According to LDA, Al₂Ga₂P₃As (Pm, no. 6) (ε_biax = +3.6% in the (100) plane) has an effective mass of electrons of 0.09 m₀.

According to PBEsol, CrMoGe₂S₂ (P2/m, no. 10) has a magnetization M of 0.00 Bohr magnetons per atom.

At the SCAN level, Ru₂BaSrO₆ (P4/mmm, no. 123) (ε_biax = -1.5% in the (001) plane) shows a magnetization M of 0.00 Bohr magnetons per atom.

According to r2SCAN, PdRuGe₂ (Pmc2₁, no. 26) has a formation enthalpy of -0.37 eV atom⁻¹.

According to PBEsol, InGaTe2 (I4/mcm) has a cell volume per atom of 28.1 Å3/atom.

According to PBEsol, TiHfPb₂O₆ (Pmm2, no. 25) has a formation enthalpy of -2.45 eV atom⁻¹.

According to PBEsol, SiGeO4 (P1) (at 4 GPa) has a cell volume per atom of 13.8 Å3/atom.

According to MACE-MPA-0 (machine-learned potential), MgLi2P (Pnma) has a Debye temperature derived from elastic moduli of 495.4 K.

According to PBEsol, Li4NbCu3O8 (C2/m) (+1.5% biaxial strain in the (001) plane) (remark: doubtful) has an electronic DOS in a window of about ±0.4 eV centered on the Fermi energy of 0.303 states/eV per atom, a largest on-site spin moment of 0.742 μB and an energy difference ΔE with respect to the unstrained lattice of 2.875 meV atom⁻¹.

At the PBEsol level, Hg₆PAs₃ (R3̄m, no. 166) shows a formation enthalpy of 0.31 eV atom⁻¹.

According to MACE-MPA-0 (machine-learned potential), AlIn₂As₃ (Pm, no. 6) has a VRH shear modulus G of 24.13 GPa, an E_Hill of 63.67 GPa, a ν (Hill average) of 0.319, a HV (empirical estimate) of 3.643 GPa, a longitudinal wave velocity of the polycrystalline aggregate of 4.323 km/s and a transverse elastic wave velocity in the polycrystal of 2.227 km/s.

According to r2SCAN, CdCN₂ (R3̄m, no. 166) has a cell volume per atom of 13.3 Å3/atom. When it is measured, the volume is 13.10 Å³/atom (diffraction).

According to MACE-MPA-0 (machine-learned potential), Sn₃Ge₃Si₄ (Imm2, no. 44) (ε_biax = -0.75% in the (001) plane) has a cell volume per atom of 25.0 Å3/atom.

At the PBE+D3(BJ) level, Sn₂CGe (P4̄m2, no. 115) (remark: without LO-TO splitting) shows a top zone-centre optical mode of 459 cm⁻¹.

At the PBEsol level, Sn₂Ga (Fm3̄m, no. 225) shows a cell volume per atom of 26.1 Å3/atom.

At the PBEsol+D3 level, Sn₂RbSb₃O₁₂ (R3̄, no. 148) shows an effective mass of electrons of 0.38 m₀.

According to PET-MAD-S 1.6 (machine-learned potential), In3AlP2As2 (Cm) has a cell volume per atom of 25.6 Å3/atom.

At the vdW-DF2 level, AgNi (R3̄m, no. 166) shows an elastic stiffness coefficient c33 of 154.0 GPa, an elastic stiffness coefficient c44 of 27.45 GPa, a largest on-site spin moment of 0.409 μB, a ν (Hill average) of 0.343, a longitudinal wave velocity of the polycrystalline aggregate of 4.055 km/s and a transverse elastic wave velocity in the polycrystal of 1.981 km/s.

At the r2SCAN level, Co₆ScGe₆ (P6/mmm, no. 191) shows a cell volume per atom of 12.8 Å3/atom.

According to SevenNet-l3i5 (machine-learned potential), cubic CaKCl₃ has a cell volume per atom of 31.6 Å3/atom.

At the PBEsol level, RbAgF3 (Pm-3m) (-0.5% uniaxial strain along [111]) shows an electronic DOS in a window of about ±0.2 eV centered on the Fermi energy of 0.273 states/eV per atom, an energy difference ΔE with respect to the unstrained lattice of 0.086 meV atom⁻¹ and a longitudinal stress in uniaxial tension (+) or compression (−) of -0.216 GPa.

According to MACE-MPA-0 (machine-learned potential), ZrSiC₂ (P6₃mc, no. 186) has a formation enthalpy of 0.05 eV atom⁻¹.

According to PET-OMat-S (machine-learned potential), TaNb2P3 (P-6m2) has an elastic stiffness coefficient c44 of 180.9 GPa.

At the BLYP level, Ta₃SbO₁₀ (Pm, no. 6) (remark: doubtful: it includes the strain energy of another functional's geometry) shows a formation enthalpy of -2.53 eV atom⁻¹.